thallium arsenic selenide (R3m) by LDA -> volume 26.4 Å³ per atom [experimental value: volume 28.50 Å³/atom (diffraction)]
CsCl-type GaRu by r²SCAN0 -> volume 13.2 Å³ per atom [experimental value: volume 13.64 Å³/atom (diffraction)]
L12 IrMn3 by MACE-MPA-0 (a learned potential that was trained on PBE), at its own relaxed structure and not DFT's -> volume 12.3 Å³ per atom
Heusler Ru2MnGa (Fm-3m) by PBE0 -> volume 13.4 Å³ per atom
Sr4V2O4(Se2O5)(SeO3)4 (Fdd2) by rev-vdW-DF2 -> volume 14.8 Å³ per atom [experimental value: volume 14.90 Å³/atom (296 K, diffraction)]
Cu3Ba4Ge20 (Pm-3n) by vdW-DF-cx -> volume 22.3 Å³ per atom [experimental value: volume 22.53 Å³/atom (diffraction)]
Zn2CaN2 (P-3m1) by PBE -> volume 12.6 Å³ per atom
fluorite-type In2Au by BEEF-vdW -> volume 26.3 Å³ per atom [experimental value: volume 22.91 Å³/atom (diffraction)]
alpha-germanium monotelluride (R3m) by BEEF-vdW -> volume 30.1 Å³ per atom [experimental value: GeTe (Fm-3m): volume 27.16 Å³/atom (diffraction)]
C15 Zn2Hf by BEEF-vdW -> volume 16.7 Å³ per atom [experimental value: volume 16.34 Å³/atom (diffraction)]
akimotoite (MgSiO3) (R-3) by B3LYP -> volume 8.9 Å³ per atom [experimental value: volume 8.75 Å³/atom (diffraction)]
half-Heusler BiPdLa by r²SCAN+D4 -> volume 27.4 Å³ per atom
MnP-type rhodium monogermanide by r²SCAN+D3 -> volume 14.8 Å³ per atom [experimental value: volume 15.01 Å³/atom (diffraction)]
chalcopyrite copper aluminium diselenide (I-42d) by optB86b-vdW -> volume 21.9 Å³ per atom [experimental value: volume 21.54 Å³/atom (diffraction)]
brucite magnesium dihydroxide (P-3m1) by r²SCAN+D4 -> volume 7.9 Å³ per atom [experimental value: volume 8.20 Å³/atom (diffraction)]
orthorhombic tungsten telluride by r²SCAN+rVV10 -> volume 26.3 Å³ per atom
thenardite (anhydrous sodium sulfate) by revPBE -> volume 14.0 Å³ per atom [experimental value: volume 12.67 Å³/atom (diffraction)]
FeB-type hafnium monosilicide by HSE06+D3 -> volume 16.3 Å³ per atom [experimental value: volume 16.97 Å³/atom (diffraction)]
Bi5Ti3Cs (P6/mmm) by PBE0 -> volume 31.5 Å³ per atom
EuK2GeSe5 (P2_1/c) by r²SCANh -> volume 29.4 Å³ per atom [experimental value: volume 29.22 Å³/atom (167 K, diffraction)]
MoSi2-type CuHf2 (I4/mmm) by HSE06 -> volume 19.0 Å³ per atom [experimental value: volume 18.64 Å³/atom (diffraction)]
gold monoselenide (C2/m) by LDA -> volume 21.0 Å³ per atom [experimental value: volume 23.02 Å³/atom (diffraction)]
SrZrO3 (Pnma) by r2SCAN -> volume 13.9 Å³ per atom [experimental value: volume 13.79 Å³/atom (diffraction)]
Rb3Ti3O20P5 (Pca2_1) by LAK -> volume 13.8 Å³ per atom